CdO (cadmium monoxide) in Fm-3m, No. 225, (001) facet, 18.8 Å slab
functional: r2SCAN
average nearest-neighbor distance: 2.348 angstrom
geometric slab thickness excluding atomic radii: 16.47 angstrom
minimum interatomic distance: 2.337 angstrom

Al3BP4 in P-43m
functional: PBE
highest phonon frequency at q = 0 for the cell used in the calculation: 563.0 1/cm
mixing enthalpy with respect to F-43m BP and F-43m AlP: 161.3 meV per atom

GeSi3 in Fmm2, No. 42, As(Ge), site fraction 1/8
functional: PBE
remark: doubtful: it includes the strain energy of another functional's geometry
substitution energy E_sub: 0.29 eV

InGaN2(11-20) in P3m1, No. 156, 6.7 Å slab
functional: HSE06@PBE
calculated VBM–CBM gap: 1.79 eV
experimental value: In0.5Ga0.5N (alloy, wurtzite, P63mc): band gap = 1.75 eV (film, 295 K, optical absorption)